Computed values

rhombohedral SrPtAuZn (R3m)
functional: BEEF-vdW
N(E) within ~0.2 eV of E_F: 0.300 states/eV per atom
Fermi-surface average of v_F: 6.855 10⁵ m/s

B8 magnesium monoxide
functional: DFT (LDA)
calculated band gap: 4.66 eV
experiment: MgO (rock salt, Fm-3m): band gap = 7.83 eV

ε-Ag3Sn, -1.5% uniaxial strain along [010]
functional: r2SCAN+SOC
volume per atom: 18.7 Å³/atom
experiment: unstrained Ag3Sn (Pmmn): volume = 18.49 Å³/atom (diffraction)

tetragonal Rh3NiAl4 (P4/mmm)
functional: DFT-r2SCAN
N(E) within ~0.2 eV of E_F: 0.363 states/eV per atom

InGa2Al2As5 (I-4m2), -3% uniaxial strain along [110]
functional: DFT-r2SCAN
strain energy per atom: 4.951 meV/atom
stress along the uniaxial loading direction (positive for tension): -2.137 GPa

rhombohedral Pt2NiAl3 (R3m), +0.5% biaxial strain in the (11-20) plane
functional: DFT-r2SCAN
volume per atom: 16.5 Å³/atom

tetragonal Ta4ZrRh (P4/mmm)
functional: DFT-PBEsol
remark: doubtful
c-axis resistivity–mean free path product: 11.72 10⁻¹⁶ Ω m²

3R beta-CuCNS (R3m), -1% uniaxial strain along [11-20]
functional: optPBE-vdW
calculated minimum vertical band gap: 2.548 eV
experiment: CuCNS (rhombohedral beta-CuCNS, R3m): smallest direct gap = 3.84 eV (film, UV-vis absorption)

HfTe2 (P-3m1)
functional: DFT-PBEsol
calculated density: 8.362 g/cm³
average nearest-neighbor distance ⟨d_NN⟩: 2.860 Å
average distance between Hf and its 6 nearest neighbours: 2.860 Å

orthorhombic InGa2As3 (Pmm2)
functional: PET-MAD-S 1.6 (machine-learned potential)
orientation-averaged phonon thermal conductivity at 300 K: 16.63 W/mK
isotropic average of the lattice thermal conductivity tensor at 300 K in the absence of isotopic disorder: 16.75 W/mK

tetragonal SrZn4 (I4/mmm)
functional: DFT-r2SCAN
N(E) within ~0.2 eV of E_F: 0.340 states/eV per atom
directionally averaged bare plasma frequency: 5.905 eV
in-plane Drude plasma frequency: 5.769 eV
c-axis Drude plasma frequency: 6.168 eV
directionally averaged resistivity–mean free path product: 13.46 10⁻¹⁶ Ω m²
basal-plane resistivity scaling figure of merit (ρ_0λ): 14.09 10⁻¹⁶ Ω m²

Ag2ZnSiS2Se2 (Fmm2), on the lattice of Ag2ZnGeS2Se2
functional: DFT-r2SCAN
average nearest-neighbor distance ⟨d_NN⟩: 2.329 Å
avg. NN distance at the Si site (4 neighbors): 2.232 Å

SrHfIrAl (F-43m)
functional: B3PW91
onset of the high-absorption region (α ≥ 10/μm): 2.198 eV
589 nm reflectivity: 51.57 %
optical constant n at 589 nm: 6.093
optical constant k at λ = 589 nm: 0.113
optical constant n at 193 nm: 1.320
optical constant k at λ = 193 nm: 2.493

V2CuS4 (Imm2), at 5 GPa
functional: WC
N(E) within ~0.2 eV of E_F: 0.645 states/eV per atom

SiAsH (P3m1)
functional: PBEsol on HSE06 bands with spin–orbit coupling
isotropically averaged electron mobility μ_e at 300 K: 313.1 cm2/V·s
electron mobility perpendicular to the c axis at 300 K: 408.5 cm2/V·s
electron mobility μ_e in the c direction at 300 K: 122.3 cm2/V·s

trigonal Sc2O (P-3m1)
functional: DFT-HSE06
N(E) within ~0.2 eV of E_F: 0.636 states/eV per atom
Fermi-surface average of v_F: 3.626 10⁵ m/s